DFT results

| Compound | Space group | System | observed | Theory | Remark | Result |
|---|---|---|---|---|---|---|
| Ga3In2P4Sb | Cm | on the lattice of Ga3In2As4Sb | - | HSE03 | - | computed energy band gap 0.6 eV |
| Hf8Al3Pb | P422 | - | - | PET-OMat-S (machine-learned potential) | - | bulk modulus K 105 GPa |
| Be2Zn3CdSe2S2Te2 | P1 | - | - | r2SCAN | - | highest phonon frequency at q = 0 for the cell used in the calculation 486.1 cm-1; alloy formation enthalpy from the P1 parent compounds Be2Zn3CdSe4Te2 and Be2Zn3CdS4Te2 12.81 meV atom⁻¹ |
| Pb2Cd2SSe3 | Pm | - | - | PET-MAD-S 1.6 (machine-learned potential) | without LO-TO splitting | ω_max(Γ) 192 cm-1 |
| Ti3Rh2Pt | P4/mmm | - | - | SCAN | - | DOS near EF (about ±0.2 eV) 1.054 states/eV per atom |
| W2Ru2CN | Imm2 | - | - | PBEsol | without LO-TO splitting | ω_max(Γ) 683 cm-1 |
| PdSb2 | Pnnm | +2.4% uniaxial strain along [010] | unstrained PdSb2 (Pa-3): volume = 22.45 Å³/atom (diffraction) | r2SCAN | - | average volume per atom 24 A^3/atom |
| beta-CdP2 | P4_32_12 | - | a = 5.29, c = 19.74 Å (tetragonal, ZnP2 type); CdP2 (α, Pna21): density = 4.18 g/cm³ (single crystal, X-ray) | r2SCAN | - | lattice parameter a 5.316 Å; cell length c 19.85 Å; ρ_calc 4.129 g/cm^3; mean nearest-neighbor separation 2.298 Å |
| Ti3N (titanium nitride) | R-3c | - | - | optB88-vdW | - | DOS near EF (about ±0.2 eV) 0.850 states/eV per atom |
| Zr2SbS | R3m | on the lattice of Ti2SbS | - | PBEsol | - | DOS near EF (about ±0.2 eV) 0.465 states/eV per atom; average vF 6.064 10⁵ m/s; free-carrier plasma energy averaged over all directions 5.435 eV; intraband plasma energy for polarisation parallel to the basal plane 5.401 eV; ωp ∥ c 5.502 eV; ρ × λ (directional average) 11.16 10⁻¹⁶ Ω m² |
| InB2P2Sb | P3m1 | - | - | HISS | - | average volume per atom 18 A^3/atom |
| ε-TaN | P-62m | -1.6% biaxial strain parallel to (0001) | - | PET-OMat-S (machine-learned potential) | - | energy relative to the unstrained structure 12.24 meV atom⁻¹; avg. in-plane stress (+ = tension) -10.82 GPa |
| LuIrF6 | R-3 | - | - | PET-OMat-S (machine-learned potential) | - | average volume per atom 16 A^3/atom |
| Ti-Mo-Al compound Ti3MoAl4 | C2/m | - | - | PBEsol | - | average volume per atom 15 A^3/atom |
| Mg2AgAlSe4 (magnesium silver aluminum selenide) | I-42m | - | - | HSE06 | - | electron effective mass m* 0.19 mₑ |
| Ti6ZnSi (titanium zinc silicide) | P-6m2 | - | - | OFR2 | doubtful: it includes the strain energy of another functional's geometry | heat of formation -0.3 eV atom⁻¹ |
| SrGe2Se3 | P-3m1 | - | - | LDA | - | θD from elastic constants 307.5 K |
| Al-La compound AlLa | Pm-3m | - | - | PET-OMAD-S (machine-learned potential) | - | average volume per atom 26 A^3/atom |
| ScMoN3 (scandium molybdenum nitride) | Pmc2_1 | - | - | PET-OMat-S+D3(BJ) (machine-learned potential) | without LO-TO splitting | ω_max(Γ) 892 cm-1 |
| Na2BaSrAs2 (sodium barium strontium arsenide) | P-4m2 | - | - | r2SCAN+SOC | - | alloy formation enthalpy from the F-43m parent compounds NaSrAs and NaBaAs 5.995 meV atom⁻¹ |
| La3O4Br | P4/mmm | - | - | PBEsol | - | G_VRH 18.71 GPa; VRH Young's modulus 50.53 GPa; elastic stiffness c11 148.9 GPa; elastic stiffness c12 50.77 GPa; elastic stiffness c13 22.05 GPa |
| AgCuAl2O4 (silver copper aluminum oxide) | P-6m2 | -2.4% biaxial strain parallel to (0001) | - | M06-SX | - | computed energy band gap 2.9 eV |
| KSeBiS | Cm | - | - | PBEsol | - | electron effective mass m* 0.23 mₑ |
| W2SnS5Te | Cm | - | - | r2SCAN+rVV10 | - | electron effective mass m* 1.27 mₑ |
| SnGe4Pb7 | P3m1 | - | - | vdW-DF3-opt1 | - | average volume per atom 28 A^3/atom |
| Ta-Ir-Ni-Al compound TaIrNiAl | R3m | - | - | PBEsol | - | heat of formation -0.6 eV atom⁻¹ |
| K2SrCd2S4 | C2/m | - | - | r2SCAN | - | static relative permittivity 11 |
| Cs2SCl4Br2 | I4/mmm | - | - | r2SCAN | - | wavenumber of the lowest-lying optical phonon at the Brillouin zone centre (negative if imaginary) 44.98 cm-1; direction-averaged optical dielectric constant 3.564; directionally averaged long-wavelength refractive index 1.888; birefringence n∥ − n⊥ relative to the optic axis 0.116 |
| NaGaO2 | R-3m | +1% biaxial strain in the (0001) plane | - | HSE06 | - | computed Eg^dir 5.107 eV; energy relative to the unstrained structure 2.400 meV atom⁻¹; avg. in-plane stress (+ = tension) 3.692 GPa |
| Ru-Pt-Co-Ni compound RuPtCoNi5 | P4/mmm | - | - | PBEsol | - | net spin moment 0.5 μ_B/atom |
| ZnMoS4 (zinc molybdenum sulfide) | P2/c | - | - | OFR2 | - | average volume per atom 20 A^3/atom |
| ZnTaN2 (zinc tantalum nitride) | P4/mmm | - | - | PBEsol | - | bulk modulus K 289 GPa |